Computed values

Formula	Symmetry	Case	Functional	Remark	Result	measured
MgCdHgZnS4	Pm	-	BEEF-vdW	without LO-TO splitting	highest zone-center phonon 341 cm⁻¹	-
ZnCdHg2S4	I-4, tetragonal	-	r²SCAN	-	formation energy -0.56 eV per atom	-
InGa3As3N	Pm, monoclinic	-	GGA-PBEsol	-	lowest optical phonon at the zone centre (negative if imaginary) 50.00 cm⁻¹	-
CsCl-type ScPt	-	-	GGA-PBEsol	without LO-TO splitting	highest zone-center phonon 169 cm⁻¹	-
SnGeTiO6	P312, trigonal	same cell size and shape as SnGeSiO6	SOGGA11	without LO-TO splitting	highest zone-center phonon 798 cm⁻¹	-
Al4N3As	P3m1	at 3 GPa	r²SCAN	-	volume 13.1 Å³ per atom	-
MnHfF6	P-1	-	HSE	doubtful	volume 17.5 Å³ per atom	-
LaAlF6	R-3, rhombohedral	-	SevenNet-l3i5 (machine-learned potential)	-	volume 17.0 Å³ per atom	-
BaMg2Au2	I4/mmm, tetragonal	-	LDA	-	lowest optical phonon at the zone centre (negative if imaginary) 73.88 cm⁻¹	-
Co2AgSi2	P4/mbm	on the lattice of Co2CuSi2	LDA	-	density of states within about 0.2 eV of the Fermi level 0.286 states/eV per atom	-
Zn2As2O7	C2/m	at 15 GPa	PBEsol0	-	volume 10.5 Å³ per atom	Zn2As2O7 (C2/c) at ambient pressure: volume 12.13 Å³/atom (240 K, diffraction)
MoSnS4	I-4, tetragonal	same cell size and shape as HfSnS4	evGW0@PBEsol	doubtful	calculated band gap 0.75 eV	-
Pb2HfTiO6	Imm2, orthorhombic	under an applied pressure of 12 GPa	r²SCAN	without LO-TO splitting	highest zone-center phonon 877 cm⁻¹	-
Sr2Hf3S8	C2/m	-	GGA-PBEsol	-	shear modulus (Hill average) 20.07 GPa; Young's modulus (Hill average) 53.70 GPa; Poisson's ratio (Hill average) 0.338; longitudinal speed of sound in a polycrystal 4.057 km/s; transverse speed of sound in a polycrystal 2.006 km/s	-
MgHg3S2SeTe	Cm, monoclinic	-	HSE	-	hole mass (harmonic mean over directions) 0.177 m_e; energy of mixing from Hg4S2SeTe and Mg4S2SeTe in the Cm structure 12.40 meV/atom	-
TaNbCo3Cu	R3m, rhombohedral	+3% biaxial strain in (0001), no Poisson relaxation	r²SCAN	-	lowest optical phonon at the zone centre (negative if imaginary) -85.86 cm⁻¹	-
hexagonal InFeO3	P63/mmc, hexagonal	under an applied pressure of 9 GPa	MACE-MPA-0 (machine-learned potential)	not the ground state	lowest optical phonon at the zone centre (negative if imaginary) 75.18 cm⁻¹	-
BaRh2Sb	R-3m, rhombohedral	-	HSE	-	calculated band gap 0.00 eV	-
AgAuCl4	C2/c, monoclinic	(001) in-plane biaxial strain of +1%	rVV10	-	lowest optical phonon at the zone centre (negative if imaginary) 27.81 cm⁻¹	-
Ca3LaFe4C4	I4mm, tetragonal	(100) in-plane biaxial strain of -1%	r²SCAN	without LO-TO splitting	highest zone-center phonon 640 cm⁻¹	-
SrCaMgTeO6	Cm, monoclinic	-	GGA-PBEsol	-	lowest optical phonon at the zone centre (negative if imaginary) 37.38 cm⁻¹; mean electronic relative permittivity 3.794; long-wavelength refractive index (mean over directions) 1.948	-
Na2InNbO4	I-42m, tetragonal	-	r²SCAN	-	formation energy -2.09 eV per atom	-
WPt5	P4/mmm, tetragonal	-	HSE	-	calculated band gap 0.00 eV	-
NbPdS2	P-6m2, hexagonal	-	PET-OMat-S (machine-learned potential)	-	bulk modulus 96 GPa	-